With r²SCAN, we obtain for RbZnAuTe<sub>2</sub> [Cmme, No. 67] (remark: doubtful) an electron effective mass of 0.37 mₑ.

Calculations on CdZn3S3Se [P3m1] with HSE06 yield a calculated widest DOS gap near the Fermi level E<sub>F</sub> of 1.773 eV and a calculated E<sub>gap</sub> (HOMO-LUMO) of 1.773 eV.

Calculations on ordered ZrTe<sub>1.25</sub>S<sub>0.75</sub> [Cm, No. 8] with r²SCAN+D3(BJ) yield an avg. distance from Te to its 3 NNs of 2.901 Å and an avg. distance from S to its 3 NNs of 2.570 Å.

With PET-OMAD-S (machine-learned potential), we obtain for a neutral Y vacancy (next to 3 Si and 3 Te) in Y<sub>6</sub>Si<sub>2</sub>SbTe<sub>3</sub> [P-1, No. 2] (relative to the pure elements, supercell of 36 atoms) an E<sub>f</sub> of 4.34 eV.

Calculations on a neutral Nb vacancy in NbS<sub>2</sub>F<sub>2</sub> [P-1, No. 2] (calculated in a cell of 30 atoms) with PBEsol0 yield a calculated E<sub>gap</sub> (HOMO-LUMO) of 1.842 eV, a total spin magnetic moment of the cell of 1 μB and a maximum site-projected spin moment of 0.312 μB.

Calculations on a neutral Pb vacancy in CuPbF<sub>6</sub> [P-1, No. 2] (calculated in a cell of 32 atoms) with r²SCAN0 (remark: doubtful: a missing or small moment may come from starting with too little spin, or none) yield a total spin magnetic moment of the cell of 4 μB and a maximum site-projected spin moment of 1.288 μB.

With r²SCAN+D3(BJ)-ATM, we obtain for the (100) surface plane of ordered In<sub>0.6</sub>Al<sub>0.4</sub>Sb [Imm2, No. 44] (slab thickness = 9.0 Å) an ionisation energy of 4.92 eV.

Calculations on the (110) surface of WSi [P4/nmm] (11.2 Å film) with PBEsol yield a specific surface energy of 2.63 J/m^2.

Calculations on Bi substituting for Ge in GeS2 [P42/nmc] (1 in 8) with LDA (remark: doubtful) yield a total spin magnetic moment of the cell of 0.191 μB and a maximum site-projected spin moment of 0.016 μB.

Calculations on Cs<sub>2</sub>CuAgO<sub>2</sub> [Fmmm, No. 69] with MACE-MPA-0 (machine-learned potential) yield an E<sub>form</sub> of -0.97 eV/atom.

Calculations on an As dopant on a S site (site 1 of 2) in CdS (cadmium(II) sulfide) [Pmmn, No. 59] (substituted fraction x = 1/12) with TASK (remark: doubtful: the moment doesn't fit the electron count, so bands are partly filled on this k-mesh) yield a total spin magnetic moment of the cell of 0.781 μB and a maximum site-projected spin moment of 0.212 μB.

Calculations on a neutral B vacancy (site 2 of 3) in ScAl<sub>2</sub>B<sub>3</sub>N<sub>6</sub> [Cm, No. 8] (relative to the pure elements, supercell of 36 atoms) with HSE06 (remark: doubtful: it includes the strain energy of another functional's geometry) yield an E<sub>f</sub> of 4.08 eV.

Calculations on the (010) surface plane of ordered Cd<sub>0.25</sub>Zn<sub>0.75</sub>S [Pmn2<sub>1</sub>, No. 31] (slab thickness = 13.4 Å) with r²SCAN yield a conduction band minimum below the vacuum level of 3.89 eV.

With r²SCAN, we obtain for TaMo<sub>3</sub>Ir<sub>8</sub>Co<sub>4</sub> [Cm, No. 8] an E<sub>form</sub> of -0.26 eV/atom.

With PET-OMat-S (machine-learned potential), we obtain for Zr2CoNi2PdGe3 [Amm2] a V/N of 15.0 Å^3/atom.

Calculations on a 2D sheet of In<sub>3</sub>Ga<sub>3</sub>SSe<sub>5</sub> [Cm, No. 8] (layer count 2) with HSE06+D3 (remark: doubtful) yield a conduction band minimum below the vacuum level of 3.99 eV.

With r²SCAN, we obtain for a Fe dopant on a Si site in ilmenite-type zinc metasilicate [R-3, No. 148] (substituted fraction x = 1/8) (remark: doubtful) a total spin magnetic moment of the cell of 4 μB and a maximum site-projected spin moment of 3.376 μB.

Calculations on the (11-20) surface plane of PdNi<sub>3</sub> [R-3m, No. 166] (slab thickness = 6.4 Å) with r²SCAN yield a net magnetization of 0.68 μB per atom.

Calculations on MgSc4Al5 [P4/mmm] with PET-OMat-S (machine-learned potential) yield a lowest zone-centre optic mode frequency (negative when imaginary) of 79.16 1/cm.

Calculations on ordered RbPt<sub>2</sub>Se<sub>0.5</sub>S<sub>2.5</sub> [Cm, No. 8] with HSE06 yield a calculated density of 6.571 g cm⁻³, a ⟨d<sub>NN</sub>⟩ of 2.533 Å, a cell parameter a of 12.43 Å, a lattice constant b of 7.091 Å, a c-axis lattice parameter of 8.105 Å and a lattice angle β of the conventional cell of 122.6 degrees.

Calculations on IrPt<sub>2</sub>S<sub>6</sub> [C2/m, No. 12] with rVV10 yield an E<sub>form</sub> of -0.42 eV/atom.

Calculations on an O dopant on a Cl site in ThSe<sub>2</sub>Cl<sub>2</sub> [C2/m, No. 12] (substituted fraction x = 1/12) with r²SCAN+D4 yield a calculated widest DOS gap near the Fermi level E<sub>F</sub> of 0.994 eV and a calculated E<sub>gap</sub> (HOMO-LUMO) of 0.113 eV.

Calculations on Au substituting for Si in Co2HfSi2 [I4/mmm] (1 in 10) with r²SCAN+rVV10 yield a ΔE<sub>sub</sub> of 2.70 eV.

Calculations on a Zr dopant on a Mg site in chalcopyrite magnesium silicon diphosphide (substituted fraction x = 1/10) with r²SCAN+rVV10 yield a calculated widest DOS gap near the Fermi level E<sub>F</sub> of 1.184 eV and a calculated E<sub>gap</sub> (HOMO-LUMO) of 0.000 eV. Experiment gives undoped MgSiP2 (chalcopyrite, I-42d) a band gap of 2.34 eV (UV-vis-NIR transmittance).